Simulation summary

Ra₂AsI(112̄0) surface [R3̄m] (thickness t = 4.9 Å) was studied in PBEsol, where its ionization energy equals 3.01 eV.
Within HSE06+D3, a nanosheet of SnGeS₂Se₂ [Cm] (thickness of 2 layers) (remark: doubtful) is found to have an ionization energy of 6.18 eV.
Within HSEsol, LuLiTe₂(112̄0) surface [P3̄m1] (thickness t = 8.4 Å) is found to have an ionization energy of 5.85 eV.
MgSrSe₂(101̄0) surface [R3̄m] (thickness t = 9.5 Å) was studied in TASK (remark: doubtful: the cells may differ in a second way, such as a distortion that only some of them made, so their differences needn't come from the stated change), where its ionization energy equals 4.31 eV.
B₅As₃Sb₂(100) surface [C2] (thickness t = 7.8 Å) was studied in TM, where its ionization energy equals 5.15 eV.
TlNa₄I₅(010) surface [Immm] (thickness t = 9.9 Å) was studied in PBEsol, where its ionization energy equals 5.50 eV.
A nanosheet of ZrSe₂ [P6₃mc] (thickness of 4 layers) was studied in HSE12 (remark: doubtful), where its ionization energy equals 6.36 eV. Experiment gives ZrSe2 (P-3m1) an ionisation energy of 6.12 eV (single crystal, (001) face, photoemission).
A film with its surfaces parallel to the (100) planes of Rb₂PBr₅ (thickness ≈ 12 Å, indices referred to the ordered cell, I substituted for the outermost Br) was studied in LDA, where its ionization energy equals 5.63 eV.
TaCa₃N₃(001) surface [Cmcm] (thickness t = 7.6 Å) was studied in r2SCAN, where its ionization energy equals 3.24 eV.
Within HISS, ZrMgN₂(001) surface [Pnma] (thickness t = 11.1 Å) is found to have an ionization energy of 4.50 eV.
Within PBEsol, IrF₄(010) surface [Fdd2] (thickness t = 11.9 Å) is found to have an ionization energy of 7.28 eV.
Within r2SCAN, HfMgO₃(101̄1) surface [R3̄] (thickness t = 17.5 Å) is found to have an ionization energy of 6.52 eV.
Within vdW-DF3-opt1, a nanosheet of Sc₂CF₂ [P3̄m1] (thickness of 4 layers) is found to have an ionization energy of 5.11 eV.
The (100) surface of Cs2SnCl2At2 [I4/mmm] (8.3 Å film) was studied in TM, where its ionization energy equals 4.63 eV.
GeSi₅(010) surface [P2/c] (10.9-Å-thick slab passivated with hydrogen) was studied in r2SCAN (remark: doubtful: the cell's symmetry or starting geometry may have kept it from a lower structure), where its ionization energy equals 5.08 eV.
Within rev-vdW-DF2, the (010) surface of SrCaZnP2 [Cmc21] (8.0 Å film) is found to have an ionization energy of 2.83 eV.
Within r²SCAN+SOC, the (0001) surface of YLuO3 [R-3] (9.9 Å film) is found to have an ionization energy of 3.38 eV.
Within LDA, AgLiC₂(112̄0) surface [P6̄m2] (thickness t = 5.6 Å) is found to have an ionization energy of 6.15 eV.
GaIn₃PAs₃(112̄0) surface [P3m1] (thickness t = 6.3 Å) was studied in PBEsol, where its ionization energy equals 5.30 eV.
InSc₂Y₃N₆(100) surface [C2/m] (thickness t = 15.0 Å) was studied in PBEsol, where its ionization energy equals 3.19 eV.
Pb₄S₃Se(010) surface [P2₁/m] (thickness t = 6.3 Å) was studied in LDA, where its ionization energy equals 4.86 eV.
Within v2-sregTM, rocksalt SrPo(001) surface (thickness t = 16.9 Å) is found to have an ionization energy of 4.50 eV.
Within HSE06, BiLuO₄(100) surface [P2₁/c] (thickness t = 7.6 Å) is found to have an ionization energy of 6.68 eV.
Within PBEsol, AlIn₄P₃Sb₂(100) surface [I4̄m2] (thickness t = 4.3 Å) is found to have an ionization energy of 4.74 eV.